{"formula": "platinum monogermanide", "sg": "F-43m", "xc": "RPBE", "density of states within about 0.2 eV of the Fermi level [states/eV per atom]": 0.451, "mean Fermi velocity [10⁵ m/s]": 8.928}
{"formula": "ZB gallium arsenide", "case": "(001) biaxial strain, ε = -3%", "xc": "r²SCAN", "remark": "without LO-TO splitting", "highest zone-center phonon [cm-1]": 281, "experiment": "unstrained GaAs (F-43m): highest zone-centre phonon 267.5 cm⁻¹ (zone-centre TO phonon)"}